PBE run on full-Heusler Ni2MnSb finished: magnetic moment = 1.00 μB per atom; vs measured: saturation moment per atom 0.825 μB
r²SCAN run on SrGeO4H2 (#122) finished: volume = 11.3 Å3/atom
r²SCAN run on Heusler Co2MnSi finished: ΔHf = -0.49 eV atom⁻¹; vs measured: formation enthalpy -169.6 kJ/mol (powder, 298 K, high-temperature direct synthesis calorimetry)
r²SCAN run on Co3Al (#225) finished: largest local moment = 2.10 Bohr magnetons, spontaneous magnetization = 1.26 T, modulus of the electron spin polarization P(EF) = 58 %, lowest energy among non-FM spin configurations, referenced to FM = 95 meV per magnetic atom
r²SCAN run on Mn5Ir2PtTe2 (#129) finished: magnetic moment = 0.00 μB per atom
r²SCAN run on T′-La2CuO4 finished: D_calc = 6.69 g/cc, decomposition energy (negative if stable) = -9 meV atom⁻¹, cohesive energy (E_coh) = 6.18 eV atom⁻¹; vs measured: La2CuO4 (Cmce): density 7.03 g/cm³ (single crystal, annealed in N2)
r²SCAN run on SrSiO2(OH)2 (P4bm) finished: D_calc = 3.47 g/cc, cohesive energy (E_coh) = 5.21 eV atom⁻¹
r²SCAN run on Li2SrF4 (I422) finished: ΔHf = -3.50 eV atom⁻¹
r2SCAN linear response run on cubic perovskite TlMnCl3 (Pm-3m), transition: Néel finished: θCW (linear response) = -225 K, magnon band width W_mag (linear-response method) = 22 meV, spin-wave velocity vsw from linear-response theory = 9.5 km/s; vs measured: Curie-Weiss temperature -231 K (powder, fit above 160 K)
r2SCAN fit to orders, mean field run on La2Mn2O3Se2 (#139), transition: Néel finished: MFA antiferromagnetic transition temperature T_N by energy-mapping analysis = 518 K
PBE+U run on MnO (P42/mnm) finished: magnetic moment = 0.00 μB per atom
r²SCAN run on LuZnPO (#166) finished: magnetic moment = 0.00 μB per atom